Computed values

Al2 Ga3 In1 P6 [No. 146], ε_[1-100] = +1%, uniaxial by HSE06@PBE → calculated Eg^dir 2.056 eV
YSc2InN4 [I4/mmm], -4.5% uniaxial strain along [110] by HSEsol → calculated Eg^dir 1.495 eV
ordered Si0.375Ge0.625 [No. 6] by PBEsol → calculated Eg^dir 0.310 eV
S1 Se1 Sn1 [No. 11] by r2SCAN+D3(BJ) → calculated Eg^dir 1.169 eV
CdSe [P63mc], on the lattice of CdS by HSE06@PBE → calculated Eg^dir 1.797 eV; vs measured: unstrained CdSe (P63mc): band gap = 1.7 eV (300 K)
Ba2 Cl8 Pb1 Sn1 [No. 99] by HSE06@PBE → calculated Eg^dir 4.012 eV
rock-salt ZnO [Fm-3m], +1% biaxial strain in the (111) plane by GW (G₀W₀@LDA) → calculated Eg^dir 3.114 eV; vs measured: unstrained ZnO (P63mc): band gap = 3.44 eV (0 K, direct)
Ga3AlO6 [Cm], +2.25% shear strain between [100] and [010] by HSE06@PBE → calculated Eg^dir 4.517 eV; vs measured: Al0.5Ga1.5O3 (alloy, monoclinic beta, C2/m): band gap = 5.15 eV (film, XPS energy loss onset)
As1 Br1 Zn2 [No. 3], biaxially strained by +1.6% in the (001) plane by HSE06@PBE → calculated Eg^dir 1.160 eV
beta-cristobalite SiO2 [I-42d] by GW (G₀W₀@PBE) → calculated Eg^dir 8.848 eV; vs measured: SiO2 (P42/mnm): optical gap = 8.75 eV (single crystal, 290 K, optical absorption threshold)
rock-salt rubidium bromide, (001) plane strained biaxially by +2%, remaining dimensions unchanged by PBEsol → calculated Eg^dir 4.118 eV; vs measured: unstrained RbBr (Fm-3m): optical gap = 6.6 eV (lowest absorption peak)
Ba1 O2 Sn1 [No. 28], at the lattice parameters of PbSnO2 by HSE06@PBE → calculated Eg^dir 2.904 eV
perovskite cesium cadmium fluoride, ε_[001] = +1.2%, uniaxial by HSE06@PBE → calculated Eg^dir 6.575 eV
chalcopyrite CuInSe2 [I-42d], +0.8% biaxial strain in the (100) plane by TASK → calculated Eg^dir 0.423 eV; vs measured: unstrained CuInSe2 (chalcopyrite, I-42d): band gap = 1.04 eV (300 K)
ordered Ge0.25Si0.75 [No. 115] by GW (G₀W₀@PBE) → calculated Eg^dir 1.149 eV
AgNbS3 [R3c], +3.6% uniaxial strain along [1-100], other dimensions held by HSE06@PBE → calculated Eg^dir 1.261 eV